Calculated properties

In experiments on InAs (P63mc), the highest zone-centre phonon is 217.2 cm⁻¹ (nanostructure, 78 K, Raman scattering). At the GGA-PBEsol level, wurtzite InAs (ε = +2% along [11-20], all other strain components zero) (remark: without LO-TO splitting) shows a highest Γ-point phonon frequency of 207 cm-1. According to N12, rhombohedral KRhSSe (space group R3m) has an average electron effective mass of 0.41 m0. According to MACE-MPA-0 (machine-learned potential), tetragonal TiAu4 (space group I4/m) (+0.75% strain applied along the [100] axis) has an elastic strain energy of 0.239 meV per atom and a uniaxial tensile stress (negative in compression) of 0.588 GPa. At the PET-MAD-S 1.6 (machine-learned potential) level, monoclinic ordered Si0.5Ge0.125Sn0.375 (space group P2) (-1.2% strain applied along the [001] axis) shows an elastic strain energy of 0.759 meV per atom and a uniaxial tensile stress (negative in compression) of -0.784 GPa. At the GGA-PBEsol level, monoclinic ordered Sc0.5In0.25Al0.25N (space group C2/m) (ε = -2.4% along [100], all other strain components zero) shows a lowest q = 0 optical phonon frequency ν_opt (minus sign if imaginary) of 162.5 cm-1. At the HSE12 level, orthorhombic Zr2Fe2Al (space group Immm) (+1.5% strain applied along the [100] axis) shows a computed band-gap energy of 0.0 eV. At the PET-OMat-S (machine-learned potential) level, rhombohedral ordered In0.2Al0.8P0.8Sb0.2 (space group R3m) (-1.5% strain applied along the [11-20] axis) shows an atomic volume of 23 Å³ per atom. According to PET-OMat-S (machine-learned potential), rhombohedral Ba2AuN (space group R-3m) has a modulus of rigidity (Hill average) of 15.44 GPa, a modulus of elasticity (Hill average) of 40.19 GPa, a C11 of 50.11 GPa, a C12 of 24.33 GPa, a C13 of 22.36 GPa and a C33 of 66.64 GPa.